According to HSE06@PBE, the (110) surface of stishovite (silica) (12.0-Å-thick slab) has a computed smallest direct gap of 5.886 eV. In experiments on bulk SiO2 (P42/mnm), the optical gap is 8.75 eV (single crystal, 290 K, optical absorption threshold). According to HSE06@PBE, a PbSnSSe(11-20) slab in R3m, No. 160 (6.3-Å-thick slab) has a computed smallest direct gap of 1.064 eV. At the HSE06@PBE level, GaAl4AsSb4 in P1, No. 1 shows a computed smallest direct gap of 1.417 eV. According to GGA-PBEsol, rock-salt BaO in Fm-3m has a computed smallest direct gap of 2.030 eV. Measurements on it find a smallest direct gap of 3.98 eV (NaCl type, single crystal, 2 K, direct gap at X point).